Sb4Se3Te3 (Pm), sheet, 1 layer by PBE+D3(BJ) → electron affinity 4.15 eV
antifluorite Li2Se(110) slab, slab thickness = 12.8 Å by DFT-r2SCAN (remark: doubtful) → shortest distance between two atoms 2.496 Å
ordered In0.75Al0.25P(11-20) slab (P3m1), slab thickness = 10.2 Å by HSE06@PBE → computed band gap 2.17 eV [lab value: In0.75Al0.25P (alloy, P63mc): band gap 2.05 eV (nanostructure, 300 K, cathodoluminescence)]
Ga2Al2SbAs3 (P-4m2), Si substituting for Sb, 1 in 4 by DFT-PBEsol (remark: doubtful) → net spin moment of the cell 0.260 μB, largest spin moment on one atom 0.045 μB